Calculated properties

crystal, space group, case, theory, atomic volume [A^3/atom], experimental value
MoSTe, P-3m1, +1.6% biaxial strain in the (0001) plane, SevenNet-l3i5+D3(BJ) (machine-learned potential), 21.2, -
silver gallium aluminum oxide (Ag2GaAlO4), C2/m, P = 10 GPa, PBEsol, 10.2, -
hcp elemental magnesium, -, -, PBEsol, 22.5, volume = 23.24 Å³/atom (diffraction)
GeSi2O6, C222, -, PBE, 15.1, -
molybdenum tungsten sulfide (MoW2S9), Cmmm, -, MACE-MPA-0 (machine-learned potential), 26.9, -
indium gallium aluminum arsenide (InGa3AlAs5), Imm2, "ordered, space group Imm2, 20% unlike pairs", MACE-MPA-0 (machine-learned potential), 24.7, -
silicon(IV) oxide (SiO2), Fd-3m, P = 1.5 GPa, MACE-MPA-0 (machine-learned potential), 17.1, SiO2 (Fd-3m) at ambient pressure: volume = 15.04 Å³/atom (diffraction)
silver bismuth oxide (AgBiO2), R-3m, -, PET-MAD-S 1.6 (machine-learned potential), 15.3, -
intermetallic RuNiAl2, P4/mmm, -, SevenNet-l3i5 (machine-learned potential), 13.1, -
FeCoGeSi, P2_1, under biaxial strain of +1% in the (001) plane, PBE, 11.9, -
HfTaTiVSi8, Cm, -, PBEsol, 14.3, -
CaMn2Sb2, P-3m1, at 4 GPa, SevenNet-l3i5 (machine-learned potential), 21.1, -
Ga3P2Sb, I-4m2, -, PBEsol, 22.7, -
titanium germanide (TiGe), F-43m, -, r2SCAN, 24.7, -
B1 cadmium monoxide, -, -, MACE-MPA-0 (machine-learned potential), 13.6, volume = 12.94 Å³/atom (diffraction)
K2MoCl3Br3, R3m, -, MACE-MPA-0 (machine-learned potential), 31.8, -
In2TeP, Imma, P = 4 GPa, r2SCAN+D3(BJ), 24.3, -
nickel indium germanide (Ni2InGe), Fm-3m, -, RPBE, 14.9, -
hafnium(IV) oxide (HfO2), Pnma, -, PBE, 20.9, HfO2 (P21/c): volume = 11.53 Å³/atom (diffraction)
nickel zinc silicide (Ni10Zn3Si3), Amm2, under biaxial strain of +1.5% in the (010) plane, MACE-MPA-0 (machine-learned potential), 11.4, -
Ti4Nb4Si5Ge3, Pm, uniaxially strained by -0.75% along [100], PBEsol, 15.3, -
cubic perovskite barium metatitanate, -, under biaxial strain of +2% in the (001) plane, PBEsol+U, 13.2, unstrained BaTiO3 (Pm-3m): volume = 12.86 Å³/atom (diffraction)
Ca2MgH4P2O10, P-1, under biaxial strain of +1% in the (001) plane, MACE-MPA-0 (machine-learned potential), 10.3, unstrained Ca2MgH4P2O10 (P-1): volume = 9.77 Å³/atom (diffraction)
ordered AlP0.5As0.5, P3m1, uniaxially strained by +1% along [11-20], LDA, 21.2, -